When the (100) surface of ScRhPtIn (I-4m2) (10.7 Å film) is calculated with r2SCAN+D3(BJ)-ATM (remark: doubtful: it includes the strain energy of another functional's geometry), the surface energy σ is 1.79 J/m^2.

When a neutral O interstitial in Au2CuIn2Sn (R3m) (24-atom cell) is calculated with DFT-PBEsol, the average DOS within approximately ±0.4 eV of the Fermi level is 0.360 states/eV per atom.

When the (110) facet of FeMn2Sn (F-43m, no. 216) (4.2 Å thick film) is calculated with DFT-HSE06, the average DOS within approximately ±0.2 eV of the Fermi level is 0.292 states/eV per atom, the near-E_F spin polarization is -17.36 % and the maximum spin magnetic moment on a single atom is 4.340 μB.

We ran MEAM (force field) on Pd3Ti2 (Cmcm, no. 63) (remark: doubtful) and found that its volume per atom is 15.3 Å³/atom. Measurements on it find a volume of 15.33 Å³/atom (diffraction).

We ran DFT (LDA) on the (110) surface of CuBO2 (I-42d) (9.1 Å film) (remark: doubtful: it includes the strain energy of another functional's geometry) and found that its surface energy σ is 0.94 J/m^2.

We ran MACE-MPA-0 (machine-learned potential) on GaIn3Pd18Ta2 (I4/mmm, no. 139) and found that its elastic Debye temperature θ_D is 317.0 K.

We ran DFT-r2SCAN on the (100) surface of MgVGe (P4/nmm) (3.8 Å film) and found that its work function is 3.96 eV.

When In2La4O (I4/mmm, no. 139) is calculated with DFT-PBEsol, the bulk elastic modulus is 57 GPa.

We ran DFT-HSE06 on As3Cd2PPbSn (P1, no. 1) and found that its energy of mixing ΔE_mix (reference states: Cd2Sn2PAs3 and Cd2Pb2PAs3, both in space group C2) is 1.784 meV atom⁻¹.

We ran DFT-r2SCAN on a neutral missing gallium atom in Ga2Sc3Zn (P4/mmm, no. 123) (24-atom simulation cell, with respect to the elemental phases) and found that its formation energy E_f is 1.57 eV.

We ran DFT (LDA) on a neutral P-on-Sb antisite (site 1 of 2) in In3Ga2P2Sb3 (C2) (30-atom cell, from the pure elements) (remark: doubtful: it includes the strain energy of another functional's geometry) and found that its formation energy E_f is 0.09 eV.

When a neutral Mo-on-Pd antisite in MoPd4 (I4/m) (30-atom cell, Mo-rich) is calculated with DFT-r2SCAN, the formation energy E_f is 0.48 eV.

When a neutral P-on-B antisite (next to 4 P) in B6P3AsSb2 (Cm) (36-atom cell) is calculated with DFT-HSE06, the calculated largest eigenvalue gap in the neighborhood of the Fermi level is 0.601 eV and the calculated HOMO-LUMO energy gap ΔE_HL is 0.000 eV.

We ran DFT-PBEsol on a neutral gallium interstitial in AlAs6Ga6Sb (R3m, no. 160) (42-atom simulation cell, with respect to the elemental phases) and found that its formation energy E_f is 2.01 eV.

When CuFeSb (R-3m, no. 166) is calculated with DFT-PBEsol, the lattice parameter along the a axis is 4.049 Å and the c is 19.73 Å.

When the (001) facet of Bi2In3La (C2/c, no. 15) (4.6 Å thick film) is calculated with DFT-r2SCAN, the surface energy σ is 0.43 J/m^2.